| formula | symmetry | case | functional | remark | result | lab value |
|---|---|---|---|---|---|---|
| hexagonal Ti5Ge3 | P6_3/mcm, #193 | iridium at the germanium position (Ir_Ge), 1 in 12 | r²SCAN | - | cell parameter a 7.552 Å; lattice parameter c 5.203 Å; mean dopant-site bond length (CN = 11) 2.732 Å; relative change in volume per atom 0.208 % | - |
| PdNi2Zn3 | - | (110) film, about 8 Å thick, with Pt for the outermost Ni | LDA | - | E_vac − EF 4.8 eV | - |
| rhombohedral Pt2PdSi4 | R-3m, #166 | gold at the platinum position (Au_Pt), 1 in 8 | HSE06 | doubtful: it includes the strain energy of another functional's geometry | energy of substitution 2.2 eV | - |
| trigonal Li2UN2 | P-3m1, #164 | neutral lithium-site vacancy (V_Li), 30-atom cell | PBEsol | - | electronic density of states near the Fermi level (within about 0.4 eV) 0.881 states/eV per atom; degree of spin polarisation around EF 59.39 %; cell spin magnetic moment 10.7 μB; largest local magnetic moment (spin contribution) 1.326 μB | - |
| orthorhombic CaGa2Al | Pnma, #62 | - | r²SCAN | - | electronic density of states near the Fermi level (within about 0.4 eV) 0.289 states/eV per atom | - |
| beta-bismuth fluoride(100) slab | - | 16.3 Å film | AM05 | - | ionisation energy 7.1 eV | - |
| RbHS | Cmcm | (100) surface, 12.2 Å film | MS1 | - | EA 0.9 eV | - |
| cubic AgAl(001) slab | Fd-3m, #227 | 4.0 Å film | r2SCAN+D4 | doubtful: the k-mesh, or the interpolation on it, may be too coarse | E_vac − EF 4.2 eV | - |
| Ta2Co | I4/mcm | Cr substituting for Co, 1 in 8 | r²SCAN | - | electronic density of states near the Fermi level (within about 0.4 eV) 0.957 states/eV per atom | - |
| tetragonal Ca2Zn4InGa3 | P-4m2, #115 | - | r²SCAN | - | electronic density of states near the Fermi level (within about 0.4 eV) 0.319 states/eV per atom | - |
| tetragonal magnesium boron nitride(110) slab | P4/mmm, #123 | 6.5 Å film | BLYP | - | ionisation energy 3.6 eV | - |
| trigonal Si3C | P-3m1, #164 | neutral silicon-site vacancy (V_Si) (next to 4 Si), 32-atom cell | GFN1-xTB (tight binding) | - | electronic density of states near the Fermi level (within about 0.4 eV) 0.233 states/eV per atom | - |
| monoclinic Pb6STe4Se | Cm, #8 | - | r²SCAN | - | mixing enthalpy with respect to C2/m Pb6STe5 and C2/m Pb6SSe5 3.802 meV per atom | - |
| Mg2PdSn2 | - | (101) film, about 9 Å thick (on the ordered crystal's own axes), with In for the outermost Mg | SCAN+rVV10 | - | electronic density of states near the Fermi level (within about 0.2 eV) 0.323 states/eV per atom | - |
| orthorhombic GaAl4PAs4(010) slab | Imm2, #44 | 10.0 Å film | HSEsol | - | calculated Eg^dir 2.039 eV | - |
| L21 Co2FeAl | - | platinum at the cobalt position (Pt_Co), 1 in 16 | HISS | - | cell spin magnetic moment 43.94 μB; largest local magnetic moment (spin contribution) 3.308 μB | - |
| AgPbAsS3 | P21/c | - | HSE06 | - | cell parameter a 5.999 Å; unit-cell edge length b 12.80 Å; lattice parameter c 7.539 Å; theoretical density 5.578 g/cc; mean nearest-neighbour distance 2.403 Å; interaxial angle β in the conventional cell 88.68 deg | a = 5.985 Å (back-reflection Weissenberg XRD, on the paper's own axes), density = 5.822 g/cm³ (marrite, monoclinic, calculated from X-ray cell) |
| triclinic AgAu3Hg4S4 | P-1, #2 | - | r²SCAN | - | reciprocal of the direction-averaged inverse hole effective mass 0.391 mₑ; isotropic shear modulus μ (Hill approximation) 5.59 GPa; Young's modulus (Voigt–Reuss–Hill average) 15.81 GPa; Poisson's ratio (Voigt–Reuss–Hill average) 0.414; isotropic aggregate VP 2.043 km s⁻¹; speed of sound (shear waves, polycrystal) 0.784 km s⁻¹ | - |
| rhombohedral K5F4Cl | R-3m, #166 | - | r²SCAN | - | cell parameter a 3.892 Å; lattice parameter c 47.73 Å | - |
| B4 magnesium selenide | - | silicon at the selenium position (Si_Se), 1 in 36 | SOGGA | - | cell spin magnetic moment 2.004 μB; largest local magnetic moment (spin contribution) 0.405 μB | - |
| trigonal In2GaAs2Sb | P-3m1, #164 | silicon at the gallium position (Si_Ga), 1 in 4 | r²SCAN | - | electronic density of states near the Fermi level (within about 0.4 eV) 0.427 states/eV per atom | - |
| rhombohedral Ca3BiO6 | R-3, #148 | neutral bismuth-site vacancy (V_Bi) (site 2 of 2), 40-atom cell, from the pure elements | r²SCAN | doubtful: two programs disagree under PBEsol | E_f 4.3 eV | - |
| rhombohedral Ca2PtNi3 | R-3m, #166 | titanium at the calcium position (Ti_Ca), 1 in 8 | r²SCAN | - | cell parameter a 5.020 Å; lattice parameter c 12.84 Å; mean dopant-site bond length (CN = 16) 2.955 Å; relative change in volume per atom -2.158 % | - |
| monoclinic CuGaSn3O8 | Cm, #8 | neutral tin-site vacancy (V_Sn) (site 1 of 2), 26-atom cell | HSE06 | - | electronic density of states near the Fermi level (within about 0.4 eV) 0.006 states/eV per atom | - |